C12H12Br2Cl2CuN2 (P-1): calculated and measured properties

Volume: calculated: r2SCAN+D3(BJ) 11.91 Å³/atom; HSE06+D3 12.32 Å³/atom; PET-OMat-S+D3(BJ) (machine-learned potential) 12.01 Å³/atom; rVV10 11.9 Å³/atom; r2SCAN+rVV10 11.8 Å³/atom; HSE06+D3(BJ) 12.02 Å³/atom | measured: 12.40 Å³/atom (111 K, diffraction)